DFT results

| Crystal | Space group | Case | Theory | Remark | Result | experiment |
|---|---|---|---|---|---|---|
| InLaTe2 | R3m | -1% uniaxial strain along [11-20] | SCAN0 | - | theoretical bandgap energy 1.7 eV | - |
| CaO6Sn2Sr | Imm2 | - | DFT (r2SCAN) | - | me* 0.36 m_e | - |
| As8Ga7In | R3m | - | DFT (r2SCAN) | - | theoretical direct gap Eg,dir 0.503 eV | - |
| AlBaIn | I4/mmm | - | vdW-DF3-opt2 | - | mean atomic volume 31 Å^3/atom | - |
| Mg2S3Sr | P-3m1 | - | DFT (PBEsol) | - | bulk modulus 68 GPa | - |
| Si4Ti3W | Pmm2 | - | hybrid DFT (HSE06) | doubtful: it includes the strain energy of another functional's geometry | ΔEf -0.4 eV/atom | - |
| LaTiAlGe2 | I-4m2 | - | PET-OMat-S (machine-learned potential) | - | single-crystal elastic constant C44 45.29 GPa; Poisson's ratio (Hill) 0.278; vL (polycrystal) 4.913 km/s; transverse elastic wave velocity in the polycrystal 2.725 km/s; θD from elastic constants 330.6 K | - |
| HfNbRh6 | P4/mmm | - | DFT (PBEsol) | - | single-crystal elastic constant C33 407.3 GPa; single-crystal elastic constant C44 187.5 GPa; Poisson's ratio (Hill) 0.264; vL (polycrystal) 6.019 km/s; transverse elastic wave velocity in the polycrystal 3.410 km/s; θD from elastic constants 463.2 K | - |
| AlBaGa2Hg | I-4m2 | on the lattice of BaZnGa2Al | MS2 | - | average DOS within approximately ±0.2 eV of the Fermi level 0.262 states/eV per atom | - |
| Ag2AuZn | I4/mmm | - | PET-OMAD-S (machine-learned potential) | - | bulk modulus 122 GPa | - |
| AlAsInSb | Pmm2 | -3.6% biaxial strain in the (100) plane, other dimensions held | GW (G0W0@HSE06) | - | theoretical direct gap Eg,dir 1.401 eV | - |
| Ag2CdSeSiTe3 | Cm | - | DFT (r2SCAN) | without LO-TO splitting | top zone-centre optical mode 373 cm^-1 | - |
| Eu2O2Se | P-3m1 | -3% uniaxial strain along [11-20] | hybrid DFT (HSE06) | - | mean atomic volume 18 Å^3/atom | - |
| CdMg3S2Te2 | Pm | - | DFT (PBEsol) | - | theoretical bandgap energy 0.9 eV | - |
| B1 MgO | - | +3% shear strain between [001] and [110] | DFT (r2SCAN) | - | theoretical bandgap energy 5.6 eV | unstrained MgO (Fm-3m): band gap = 7.8 eV |
| Zr2TiSiO8 | C222 | - | HLE17 | doubtful | me* 6.61 m_e | - |